DFT results

According to vdW-DF2, SmAlO3 (No. 62) has a bulk elastic modulus of 169 GPa. As measured, it has a bulk modulus of 198 GPa (orthorhombic perovskite, Brillouin scattering). According to RPBE, monoclinic ZrO2 (No. 14) has a bulk elastic modulus of 171 GPa. Measurements on it find a bulk modulus of 187 GPa (single crystal, average of single-crystal elastic constants from Brillouin scattering). According to revPBE, AlB2-type CrB2 (No. 191) has a bulk elastic modulus of 239 GPa. In the lab, it shows a bulk modulus of 230 GPa (powder, high-pressure X-ray diffraction). At the GGA-PBE level, goslarite (ZnSO4·7H2O) shows a bulk elastic modulus of 24 GPa. At the r2SCAN+D3 level, KPb2Cl5 (No. 14) (remark: it relaxed far from the starting structure) shows a bulk elastic modulus of 28 GPa. At the HSE06+D3, Reuss's bound, as under hydrostatic pressure level, rhombohedral Bi2Se3 shows a bulk elastic modulus of 44 GPa. When it is measured, the bulk modulus is 32.9 GPa (powder, equation-of-state fit). At the PET-OMat, Reuss's bound at 300 K, on a structure that the potential relaxed and DFT didn't level, chalcopyrite CuGaSe2 (I-42d) shows a bulk elastic modulus of 57 GPa. As measured, it has a bulk modulus of 71 GPa (chalcopyrite). At the LAK level, jacobsite (MnFe2O4) shows a bulk elastic modulus of 161 GPa. Measurements on it find a bulk modulus of 185 GPa (spinel). According to vdW-DF3-opt2, Reuss's bound, as under hydrostatic pressure, O3-LiCoO2 has a bulk elastic modulus of 150 GPa. In the lab, it shows a bulk modulus of 149 GPa (powder, high-pressure X-ray diffraction). According to B3LYP, ZnSe has a bulk elastic modulus of 56 GPa. Measurements on it find a bulk modulus of 62.5 GPa. At the GGA-PBE level, antifluorite Mg2Pb shows a bulk elastic modulus of 35 GPa. As measured, Mg2Pb (Fm-3m) has a bulk modulus of 38.6 GPa (Voigt average from measured stiffnesses). At the LAK, Reuss's bound, as under hydrostatic pressure level, brucite (Mg(OH)2) shows a bulk elastic modulus of 50 GPa. In the lab, it shows a bulk modulus of 39.6 GPa (brucite (CdI2-type, trigonal), 300 K, synchrotron powder X-ray diffraction under pressure). According to PBEsol, Reuss's bound at 300 K, on the crystal relaxed again in that, Li2O (Fm-3m) has a bulk elastic modulus of 74 GPa. Experimentally, Li2O (Fm-3m) has a bulk modulus of 75 GPa (antifluorite (alpha), powder XRD under pressure). At the LDA level, inverse spinel MgIn2S4 (No. 74) shows a bulk elastic modulus of 77 GPa. At the revPBE level, sillenite Bi12GeO20 shows a bulk elastic modulus of 42 GPa. In the lab, it shows a bulk modulus of 63.3 GPa. At the HSE06+D3 level, Ni3Sn4 (No. 12) shows a bulk elastic modulus of 131 GPa.